Simulation summary

compound	space group	experiment	method	remark	result
Mg2Cd2SSeTe2	Pmm2	-	GGA-PBEsol	-	shear modulus (VRH average) 13.98 GPa; E_VRH 38.02 GPa; maximum zone-centre phonon frequency ω_max of the modelled cell 314.0 1/cm; E_mix (ref. Cd₄SSeTe₂ and Mg₄SSeTe₂, both Pmm2) 0.452 meV per atom
Cd₅S₂Se₂Te	I-4m2	-	MACE-MPA-0 (machine-learned potential)	-	shear modulus (VRH average) 13.82 GPa; E_VRH 37.42 GPa; C11 65.35 GPa; C12 24.84 GPa; C13 37.90 GPa; C33 51.88 GPa
zinc-blende gallium monophosphide	F-43m	shear modulus = 56 GPa (polycrystal, 298 K), Young's modulus = 140 GPa, C11 = 140.5 GPa (zinc blende, 300 K), C12 = 62.03 GPa (zinc blende, 300 K), C44 = 70.47 GPa (single crystal, 300 K), Poisson's ratio = 0.244 (isotropic average of measured elastic constants)	PBEsol+D3	-	shear modulus (VRH average) 49.84 GPa; E_VRH 124.4 GPa; C11 128.7 GPa; C12 59.22 GPa; C44 63.49 GPa; Poisson's ratio (Hill) 0.248
AuCdSn₂	P-3m1	-	PET-MAD-S 1.6 (machine-learned potential)	-	shear modulus (VRH average) 14.27 GPa; E_VRH 39.47 GPa; C11 81.62 GPa; C12 47.68 GPa; C13 41.53 GPa; C33 81.04 GPa
Mg₆TeSeO₁₂	R-3	-	GGA-PBEsol	-	shear modulus (VRH average) 74.84 GPa; E_VRH 189.4 GPa; C11 245.0 GPa; C12 89.04 GPa; C13 83.21 GPa; C33 214.9 GPa
LaBiPb₂	P4/mmm	-	DFT-LDA	-	shear modulus (VRH average) 18.90 GPa; E_VRH 51.28 GPa; maximum zone-centre phonon frequency ω_max of the modelled cell 122.7 1/cm; Poisson's ratio (Hill) 0.356; longitudinal sound velocity v_l (polycrystalline) 2.775 km/s; isotropic aggregate V_S 1.312 km/s
simple cubic Ge	Pm-3m	Ge (Fd-3m): shear modulus = 56.46 GPa, Young's modulus = 128 GPa	MACE-MPA-0 (machine-learned potential)	-	shear modulus (VRH average) 27.48 GPa; E_VRH 71.99 GPa; C11 150.3 GPa; C12 19.48 GPa; C44 13.99 GPa
Bi2Sb2Se3Te3	Pm	-	PBE+D4	doubtful	shear modulus (VRH average) 24.39 GPa; E_VRH 60.65 GPa; Poisson's ratio (Hill) 0.243
TiTaO₄	Pmn2₁	-	SevenNet-l3i5 (machine-learned potential)	-	shear modulus (VRH average) 77.09 GPa; E_VRH 199.7 GPa; maximum zone-centre phonon frequency ω_max of the modelled cell 616.9 1/cm
Bi₄Se₄IBr₃	Pm	-	PET-OMAD-S (machine-learned potential)	-	shear modulus (VRH average) 6.02 GPa; E_VRH 15.76 GPa; maximum zone-centre phonon frequency ω_max of the modelled cell 180.5 1/cm; Poisson's ratio (Hill) 0.309; longitudinal sound velocity v_l (polycrystalline) 1.784 km/s; isotropic aggregate V_S 0.938 km/s
Tl₃Br₂I	P-6m2	-	PET-MAD-S 1.6 (machine-learned potential)	-	shear modulus (VRH average) 5.78 GPa; E_VRH 15.63 GPa; C11 20.51 GPa; C12 14.53 GPa; C13 14.82 GPa; C33 30.51 GPa
ordered AlP₀.₆Sb₀.₄	I-4m2	-	PET-OMat-S+D3(BJ) (machine-learned potential)	-	shear modulus (VRH average) 35.08 GPa; E_VRH 90.41 GPa; C11 127.4 GPa; C12 30.74 GPa; C13 56.34 GPa; C33 99.50 GPa
BaNaCuO₂	C2/c	-	GGA-PBE	-	shear modulus (VRH average) 12.16 GPa; E_VRH 33.44 GPa; maximum zone-centre phonon frequency ω_max of the modelled cell 579.5 1/cm; Poisson's ratio (Hill) 0.375; longitudinal sound velocity v_l (polycrystalline) 3.600 km/s; isotropic aggregate V_S 1.609 km/s
HfWN2	P-6m2	-	SevenNet-l3i5 (machine-learned potential)	doubtful: it relaxed to a cell whose proportions differ from the given one's by over 8%	shear modulus (VRH average) 80.12 GPa; E_VRH 223.8 GPa; C11 416.5 GPa; C12 285.0 GPa; C13 353.4 GPa; C33 529.8 GPa
ordered In₀.₇₅Al₀.₂₅Sb	Cm	-	SevenNet-l3i5+D3(BJ) (machine-learned potential)	-	shear modulus (VRH average) 12.79 GPa; E_VRH 34.99 GPa; Poisson's ratio (Hill) 0.367; hardness (Vickers, empirical estimate) 1.932 GPa; longitudinal sound velocity v_l (polycrystalline) 3.385 km/s; isotropic aggregate V_S 1.550 km/s
CuAl₅	Cmmm	-	EAM (force field)	-	shear modulus (VRH average) 56.75 GPa; E_VRH 151.0 GPa
ordered ScAl₀.₅Ga₁.₅	R-3m	-	PET-OMAD-S (machine-learned potential)	-	shear modulus (VRH average) 57.45 GPa; E_VRH 140.2 GPa; maximum zone-centre phonon frequency ω_max of the modelled cell 380.7 1/cm; E_mix (ref. ScAl₂ and ScGa₂, both Fd-3m) -15.81 meV per atom; Poisson's ratio (Hill) 0.221; longitudinal sound velocity v_l (polycrystalline) 5.504 km/s
CdZnAs₂S₆	C2	-	PET-OMat-S+D3(BJ) (machine-learned potential)	-	shear modulus (VRH average) 17.56 GPa; E_VRH 44.42 GPa; maximum zone-centre phonon frequency ω_max of the modelled cell 409.5 1/cm; Poisson's ratio (Hill) 0.265
CsYCdN2	P-4m2	-	GGA-PBEsol	-	shear modulus (VRH average) 16.23 GPa; E_VRH 43.34 GPa; C11 99.06 GPa; C12 54.37 GPa; C13 11.90 GPa; C33 65.06 GPa
CrWMoO₉	P2/m	-	PET-MAD-S 1.6 (machine-learned potential)	-	shear modulus (VRH average) 108.5 GPa; E_VRH 268.2 GPa; maximum zone-centre phonon frequency ω_max of the modelled cell 884.5 1/cm
Co₄Mn₃WP₄	Pm	-	MACE-MPA-0 (machine-learned potential)	-	shear modulus (VRH average) 100.6 GPa; E_VRH 244.1 GPa; maximum zone-centre phonon frequency ω_max of the modelled cell 413.2 1/cm; E_mix (ref. CoWP and CoMnP, both Pnma) 8.630 meV per atom
AlRhTa₂O₈	Imm2	-	MACE-MPA-0 (machine-learned potential)	-	shear modulus (VRH average) 88.26 GPa; E_VRH 230.2 GPa; maximum zone-centre phonon frequency ω_max of the modelled cell 779.0 1/cm; Poisson's ratio (Hill) 0.304; longitudinal sound velocity v_l (polycrystalline) 6.372 km/s; isotropic aggregate V_S 3.382 km/s
GaAlO₃	R32	-	SevenNet-l3i5+D3(BJ) (machine-learned potential)	-	shear modulus (VRH average) 112.6 GPa; E_VRH 288.6 GPa; C11 399.4 GPa; C12 164.4 GPa; C13 118.6 GPa; C33 387.0 GPa
K2Na4MnCl8	I4/mmm	-	GGA-PBEsol	-	shear modulus (VRH average) 10.38 GPa; E_VRH 26.57 GPa; maximum zone-centre phonon frequency ω_max of the modelled cell 232.3 1/cm; largest on-site spin moment 4.333 μB; E_mix (ref. Na₆MnCl₈ and K₆MnCl₈, both Fm-3m) 33.20 meV per atom; Poisson's ratio (Hill) 0.280
diphosphorus trisulfide (P₂S₃)	C2/m	-	PBE+D3(BJ)	-	shear modulus (VRH average) 25.89 GPa; E_VRH 59.48 GPa; maximum zone-centre phonon frequency ω_max of the modelled cell 444.3 1/cm
Cs₂CdHgCl₆	Fm-3m	-	PET-MAD-S 1.6 (machine-learned potential)	-	shear modulus (VRH average) 11.93 GPa; E_VRH 31.95 GPa; maximum zone-centre phonon frequency ω_max of the modelled cell 278.6 1/cm; Poisson's ratio (Hill) 0.339; longitudinal sound velocity v_l (polycrystalline) 3.324 km/s; isotropic aggregate V_S 1.641 km/s
Ta2Nb3Mo	P-3m1	-	PET-OMat-S (machine-learned potential)	-	shear modulus (VRH average) 24.20 GPa; E_VRH 69.58 GPa; maximum zone-centre phonon frequency ω_max of the modelled cell 211.3 1/cm; E_mix (ref. TaNb and NbMo, both Pm-3m) 4.166 meV per atom; Poisson's ratio (Hill) 0.438; longitudinal sound velocity v_l (polycrystalline) 4.365 km/s
TiZrCN	P4mm	TiZrCN (alloy, Fm-3m): Young's modulus = 430 GPa (sound velocity)	SevenNet-0 (machine-learned potential)	-	shear modulus (VRH average) 130.7 GPa; E_VRH 332.0 GPa; C11 419.1 GPa; C12 212.5 GPa; C13 115.8 GPa; C33 447.3 GPa
In₂B₂AsP₃	Pm	-	GGA-PBEsol	-	shear modulus (VRH average) 43.56 GPa; E_VRH 111.5 GPa; Poisson's ratio (Hill) 0.280; hardness (Vickers, empirical estimate) 6.577 GPa
ZnSnBr₆	R3	-	PET-OMAD-S+D3(BJ) (machine-learned potential)	-	shear modulus (VRH average) 11.31 GPa; E_VRH 28.39 GPa; C11 45.01 GPa; C12 16.08 GPa; C13 6.97 GPa; C33 30.00 GPa
ordered NaBr₀.₂₅Cl₀.₇₅	Pm-3m	-	GGA-PBEsol	-	shear modulus (VRH average) 14.54 GPa; E_VRH 36.62 GPa; maximum zone-centre phonon frequency ω_max of the modelled cell 201.5 1/cm; E_mix (ref. NaBr and NaCl, both Fm-3m) 9.358 meV per atom; Poisson's ratio (Hill) 0.259; longitudinal sound velocity v_l (polycrystalline) 4.216 km/s
In₄GaAlP₆	Pm	-	PET-OMat-S (machine-learned potential)	-	shear modulus (VRH average) 35.17 GPa; E_VRH 89.27 GPa; maximum zone-centre phonon frequency ω_max of the modelled cell 399.0 1/cm; E_mix (ref. Ga₅AlP₆ and In₅AlP₆, both Pm) 9.257 meV per atom; Poisson's ratio (Hill) 0.269; hardness (Vickers, empirical estimate) 5.310 GPa